calcium nitride bromide (Ca$_{2}$NBr) (space group R3m) / DFT (PBEsol) / mean long-wavelength refractive index 2.262 / birefringence Δn (n$_{e}$ − n$_{o}$) -0.014
Cu2GaS3 (space group Cm) / MACE-MPA-0 (machine-learned potential) / highest Γ-point phonon frequency of the simulation cell 318.1 cm-1
HgZn$_{5}$S$_{4}$Te$_{2}$ (space group R3), under +3% shear between [11$\bar{2}$0] and [0001] / Stillinger-Weber (force field) / energy relative to the unstrained structure 1.866 meV per atom / shear stress component 0.836 GPa
RuRh$_{3}$ (space group Pmmm) / DFT-LDA / K$_{0}$ 325 GPa
CdMg$_{3}$O$_{4}$ (space group Cmmm) / DFT (PBEsol) / ε(0) 14
V$_{2}$MoSi (space group Ama2) / SG4 / ΔH$_{f}$ -0.6 eV per atom
In2AsPSe8 (space group P1) / MVS / effective mass of electrons 0.52 mₑ
BaCrF6 (space group R-3m) / r²SCAN+SOC / theoretical E$_{g}$ 0.0 eV
CdAl4P4Se (space group R3m) / mBEEF (remark: doubtful: it includes the strain energy of another functional's geometry) / ΔH$_{f}$ -0.7 eV per atom
InGa$_{3}$P$_{2}$As$_{2}$ (space group Amm2) / HSE06 hybrid DFT / ΔH$_{f}$ -0.4 eV per atom
In$_{2}$AlN$_{3}$ (space group P$\bar{3}$m1) / SCAN / average volume per atom 11 A^3/atom
NiPtF$_{6}$ (space group R$\bar{3}$), ε$_{biax}$ = +0.75% in the (10$\bar{1}$0) plane / SevenNet-0 (machine-learned potential) / average volume per atom 13 A^3/atom [observed: unstrained NiPtF6 (R-3): volume = 12.00 Å³/atom (diffraction)]